Computed values

w-BN (space group P63mc), +2.25% shear strain between [11-20] and [0001] by HSE06 hybrid DFT => theoretical band gap 6.50 eV; vs measured: unstrained BN (phase not stated): band gap 6.0 eV (indirect)
SnIn2 (space group Fm-3m, cubic) by HSEsol => theoretical band gap 0.00 eV
fluorite-type SrCl2 (space group Fm-3m), -4.5% uniaxial strain along [111], other dimensions held by GW (G0W0 from PBE) => theoretical band gap 7.80 eV; vs measured: unstrained SrCl2 (Fm-3m): band gap 7.5 eV (Cl K and L2)
LiAlO2 (space group I41/amd) by r2SCAN+rVV10 => theoretical band gap 7.16 eV
rhombohedral barium titanate, +1.5% biaxial strain in the (0001) plane, other dimensions held by GW (G0W0 from LDA) => theoretical band gap 4.16 eV; vs measured: unstrained BaTiO3 (tetragonal, P4mm): band gap 3.3 eV
rocksalt calcium sulfide (space group Fm-3m, cubic), -0.8% biaxial strain in the (111) plane by DFT-LDA => theoretical band gap 1.94 eV; vs measured: unstrained CaS (Fm-3m): band gap 4.43 eV (roughly, an indirect gap between Γ and X, at an unstated temperature)
TaN (space group P-62m), at 3 GPa by DFT (PBE) => theoretical band gap 0.00 eV; vs measured: TaN (ε, hexagonal, P-62m) at ambient pressure: band gap 0 eV (a metal, no gap)
Al4Sb3P (space group P-43m, cubic) by HSE06 hybrid DFT => theoretical band gap 1.45 eV
AuNb3 (space group Pm-3n, cubic) by r2SCAN+SOC => theoretical band gap 0.00 eV; vs measured: band gap 0 eV (A15, a metal, no gap)
AlInP2 (space group P-4m2, tetragonal), -1.6% uniaxial strain along [110] by DFT (PBEsol) => theoretical band gap 1.35 eV; vs measured: Al0.5In0.5P (alloy, F-43m): smallest direct gap 2.61 eV (film, 6e+17 carriers per cm³, p-type cladding layer in laser structure, photoreflectance)
D03 AlCu3, +0.8% biaxial strain in the (001) plane by AM05 => theoretical band gap 0.00 eV
TiSiC2 (space group P3m1, trigonal), +2.25% uniaxial strain along [11-20], other dimensions held by DFT-LDA (remark: doubtful: the k-points may have missed a band edge, or a crossing of bands) => theoretical band gap 1.07 eV
cesium chloride (space group Fm-3m, cubic), on the lattice of RbCl by DFT (PBEsol) => theoretical band gap 4.88 eV; vs measured: unstrained CsCl (Pm-3m): band gap 8.4 eV (approximate, exciton absorption not clearly separated, optical absorption)
BaLiAs (space group P-6m2, hexagonal) by GW (G0W0 from PBE) => theoretical band gap 1.14 eV
zincblende gallium arsenide (space group F-43m, cubic), +4.5% biaxial strain in the (001) plane, other dimensions held by DFT (PBEsol) => theoretical band gap 0.00 eV; vs measured: unstrained GaAs (sphalerite, F-43m): band gap 1.43 eV (at Γ)
cobalt monosilicide (space group P2_13, cubic), on the lattice of OsSi by HSEsol (remark: doubtful: the step to a band edge, which was taken from another method's bands, may not hold here) => theoretical band gap 0.00 eV